DFT results

Nb2PdSe4 in C2/m / HSE06 / mean density of states in a window of roughly ±0.2 eV centred on E$_{F}$: 0.302 states/eV per atom
Ba2BiTaO6 in C2/m / HSE06 / calculated lowest direct band-gap energy E$_{dir}$: 3.591 eV; vs expt.: Ba2BiTaO6 (R-3): band gap = 3.2 eV (film, 40 nm, optical absorption)
MgK$_{2}$Cl$_{2}$I$_{2}$ in I4/mmm, at 0.5 GPa / MACE-MPA-0 (machine-learned potential) / volume per atom: 32.4 Å^3/atom
AlB$_{5}$N$_{3}$As$_{3}$ in Amm2 / r²SCAN+rVV10 (remark: doubtful: two programs disagree under rev-vdW-DF2) / unit-cell edge length a: 6.814 Å